{"formula": "Mg3 Pb3 S1 Se5", "sg": "P3m1, no. 156", "xc": "PET-OMat-S (machine-learned potential)", "arithmetic mean of the Voigt and Reuss shear moduli [GPa]": 29.17, "Young's modulus E in the Hill approximation [GPa]": 74.04, "C11 [GPa]": 84.51, "C12 [GPa]": 33.71, "C13 [GPa]": 37.70, "C33 [GPa]": 94.59}
{"formula": "Fe1 Ir1 Si2 Y1", "sg": "I4̄m2, no. 119", "case": "under biaxial strain of +2% in the (001) plane, other dimensions fixed", "xc": "r²SCAN", "D(E) averaged from about 0.2 eV below to about 0.2 eV above EF [states/eV per atom]": 0.397, "ΔE vs. the undeformed cell [meV atom⁻¹]": 15.63, "average in-plane stress (tensile positive) [GPa]": 7.691}
{"formula": "MgAsP", "sg": "C222", "xc": "GGA-PBEsol", "atomic volume [Å3/atom]": 22.4}
{"formula": "F6 Fe1 Ni1", "sg": "R3̄, no. 148", "case": "2 GPa", "xc": "r²SCAN", "atomic volume [Å3/atom]": 11.0}
{"formula": "Li1 Rh1 Sb1 Sc1", "sg": "F4̄3m, no. 216", "xc": "r²SCAN", "a-axis lattice constant [Å]": 6.407, "mass density [g/cm3]": 6.984, "mean distance to the closest neighbouring atom [Å]": 2.774}
{"formula": "Au4 Sb1 Si3", "sg": "I4/mmm, no. 139", "xc": "PET-OMat-S (machine-learned potential)", "remark": "without LO-TO splitting", "ω_max(Γ) [cm⁻¹]": 304}
{"formula": "Nb3PtO8", "sg": "Cm", "xc": "r2SCAN+rVV10", "atomic volume [Å3/atom]": 13.8}
{"formula": "Co3 Mo3 Pt2", "sg": "Pmm2, no. 25", "xc": "HSE", "remark": "doubtful", "E_f [eV/atom]": -0.08}
{"formula": "Mg1 Pt4 Sc5", "sg": "P4/mmm, no. 123", "case": "fixed Sc₅Pt₄Zn cell", "xc": "r²SCAN", "calculated electronic band gap [eV]": 0.00}
{"formula": "wurtzite HgSe", "sg": "P6₃mc, no. 186", "xc": "AM05", "atomic volume [Å3/atom]": 29.7, "experiment": "HgSe (F-43m): volume = 27.98 Å³/atom (diffraction)"}
{"formula": "Cu3 Nb1 S4", "sg": "I4̄2m, no. 121", "case": "fixed Cu₃NbSe₄ cell", "xc": "PET-OMAD-S (machine-learned potential)", "bulk elastic modulus [GPa]": 37}
{"formula": "Mn5CuGe2", "sg": "Amm2", "case": "-3% uniaxial strain along [010]", "xc": "r²SCAN", "net spin moment [μ_B/atom]": 2.14}
{"formula": "Mg2 O5 Y2", "sg": "P6₃/mmc, no. 194", "xc": "HSE", "calculated minimum direct band gap [eV]": 4.489}
{"formula": "Fe7 Pt1", "sg": "Pmmm, no. 47", "case": "fixed Fe₇Ni cell", "xc": "GGA-PBEsol", "net spin moment [μ_B/atom]": 2.08}
{"formula": "LaAlF6", "sg": "Fm-3m", "case": "+2% uniaxial strain along [110], other dimensions held", "xc": "AM05", "ΔE vs. the undeformed cell [meV atom⁻¹]": 2.746, "σ (uniaxial, tension positive) [GPa]": 2.364}
{"formula": "Au4 In3 La1", "sg": "P4/mmm, no. 123", "xc": "GGA-PBEsol", "remark": "without LO-TO splitting", "ω_max(Γ) [cm⁻¹]": 187}